Calculated properties

Calculations on La2Si2O7 in Fd-3m with PBEsol yield a V/N of 11.3 Å3/atom. When La2Si2O7 (P-1) is measured, the volume is 13.17 Å³/atom (diffraction).

Calculations on Al2LuYO6 in P-3m1 with HLE16 yield a direction-averaged optical dielectric constant of 3.258, an isotropically averaged refractive index n(λ → ∞) of 1.805 and an extraordinary minus ordinary refractive index of -0.039.

Calculations on Pt7Fe2 in P-31m (under uniaxial strain of +1.5% in the [0001] direction, other dimensions fixed) with MACE-MPA-0 (machine-learned potential) yield a strain energy per atom of 3.841 meV per atom and a σ_uniaxial (tensile > 0) of 5.315 GPa.

With rVV10, we obtain for W2NbS3Te3 in Cm (+1.2% isotropic strain within the (100) plane) a V/N of 23.8 Å3/atom.

Calculations on C15 Ni2Lu with PBEsol yield a V/N of 14.1 Å3/atom. Measurements on it find a volume of 14.81 Å³/atom (diffraction).

Calculations on AlNb2TiC2 in P63/mmc with MACE-MPA-0 (machine-learned potential) yield a polycrystalline shear modulus in the Voigt-Reuss-Hill approximation of 128.0 GPa, an E_Hill of 322.3 GPa, an elastic constant C11 of 395.6 GPa, an elastic constant C12 of 148.2 GPa, an elastic constant C13 of 136.9 GPa and an elastic constant C33 of 368.5 GPa.

Calculations on Co3Re in P63/mmc with WC yield an electron spin polarization in an energy window around EF of -1.16 % and a maximum local spin moment of 0.114 Bohr magnetons.

Calculations on Ti2SiGeO8 in I-4m2 (on the lattice of Zr2SiGeO8) with PBEsol yield a calculated bandgap of 2.20 eV.

With r²SCAN, we obtain for BaSrPt2Al3 in Cm a formation energy per atom of -0.85 eV per atom.

Calculations on rhombohedral V2O3 with PBEsol yield a DOS near EF (about ±0.2 eV) of 0.304 states/eV per atom, an electron spin polarization in an energy window around EF of 23.06 % and a maximum local spin moment of 1.018 Bohr magnetons. As measured, it has an ordered moment of 1.2 μB (for V).

Calculations on C26H12Br4GaS14 in P21/m (-0.8% isotropic strain within the (001) plane) with SOGGA yield a DOS near EF (about ±0.4 eV) of 0.053 states/eV per atom.

Calculations on Zr3Co4Ge2Si2 in Immm with MACE-MPA-0 (machine-learned potential) (remark: without LO-TO splitting) yield an ω_max(Γ) of 409 cm^-1.